Simulation summary

2H-WSe2, +4.5% shear strain between [1-100] and [11-20] by rVV10 (remark: without LO-TO splitting) => highest optical phonon frequency at Γ 290 cm^-1 [observed: unstrained WSe2 (P63/mmc): highest zone-centre phonon = 310 cm⁻¹ (resonant Raman scattering)]
Zr4S3SeTe4 (space group P3m1, #156) by r²SCAN+rVV10 (remark: without LO-TO splitting) => highest optical phonon frequency at Γ 294 cm^-1
NbTe2 (space group P63/mmc, #194) by optB88-vdW (remark: without LO-TO splitting) => highest optical phonon frequency at Γ 246 cm^-1 [observed: NbTe2 (monoclinic distorted 1T, C2/m): highest zone-centre phonon = 254.1 cm⁻¹ (Raman spectroscopy)]
YAlSe3 (space group R3m, #160), on the lattice of BiAlSe3 by HSE06+D3 (remark: without LO-TO splitting) => highest optical phonon frequency at Γ 334 cm^-1
B2AsN (space group P-4m2, #115), at 2 GPa by GFN1-xTB (tight binding) (remark: without LO-TO splitting) => highest optical phonon frequency at Γ 859 cm^-1
SnSi4C (space group Imm2, #44), at 8 GPa by PBEsol (remark: without LO-TO splitting) => highest optical phonon frequency at Γ 613 cm^-1
beta-ZnMoO4, -1.5% uniaxial strain along [001] by PBEsol (remark: without LO-TO splitting) => highest optical phonon frequency at Γ 860 cm^-1 [observed: unstrained ZnMoO4 (P2/c): highest zone-centre phonon = 878 cm⁻¹ (powder, FT-Raman)]
MgScRh (space group I4mm) by PBEsol (remark: without LO-TO splitting) => highest optical phonon frequency at Γ 313 cm^-1
Zr5Ni3 (space group P4/mmm) by HSE06 (remark: without LO-TO splitting) => highest optical phonon frequency at Γ 210 cm^-1
Al5Ga (space group Cmmm) by PBEsol (remark: without LO-TO splitting) => highest optical phonon frequency at Γ 313 cm^-1
Mn2SnS4 (space group Cmmm, #65), +1.5% shear strain between [010] and [100] by HSE06 (remark: without LO-TO splitting) => highest optical phonon frequency at Γ 311 cm^-1
TaPtSe3Te (space group Cm, #8) by r²SCAN+D3(BJ) (remark: without LO-TO splitting) => highest optical phonon frequency at Γ 265 cm^-1
VGeSb (space group I4mm, #107) by N12 (remark: without LO-TO splitting) => highest optical phonon frequency at Γ 235 cm^-1
BaSiF6 (space group R-3m, #166), +3% uniaxial strain along [0001] by HISS (remark: without LO-TO splitting) => highest optical phonon frequency at Γ 732 cm^-1
B2ClBr5 (space group Pm), at 8 GPa by rVV10 (remark: without LO-TO splitting) => highest optical phonon frequency at Γ 870 cm^-1
AgInTe2O8 (space group C2/m, #12), +3% biaxial strain in the (001) plane, other dimensions held by r²SCAN (remark: without LO-TO splitting) => highest optical phonon frequency at Γ 829 cm^-1
InGdPtGe2 (space group I-4m2) by PBEsol (remark: without LO-TO splitting) => highest optical phonon frequency at Γ 241 cm^-1
Cs2CdCl2Br2 (space group I4/mmm, #139) by HSE06 (remark: without LO-TO splitting) => highest optical phonon frequency at Γ 189 cm^-1
GeSi11C2 (space group R3m, #160), -1.6% uniaxial strain along [0001] by PBEsol (remark: without LO-TO splitting) => highest optical phonon frequency at Γ 736 cm^-1
Na2FeO2 (space group P-3m1, #164) by r²SCAN (remark: not the ground state; without LO-TO splitting) => highest optical phonon frequency at Γ 480 cm^-1
HgZnSSe (space group P63mc, #186) by Stillinger-Weber (force field) (remark: without LO-TO splitting) => highest optical phonon frequency at Γ 409 cm^-1
V5Pb (space group Cmmm, #65) by HSE12s (remark: without LO-TO splitting) => highest optical phonon frequency at Γ 339 cm^-1
FeCu2Ga4 (space group I4/mmm), -3% biaxial strain in the (100) plane by PBEsol (remark: without LO-TO splitting) => highest optical phonon frequency at Γ 334 cm^-1
SiSSe (space group C2/m) by SevenNet-0+D3(BJ) (machine-learned potential) (remark: without LO-TO splitting) => highest optical phonon frequency at Γ 554 cm^-1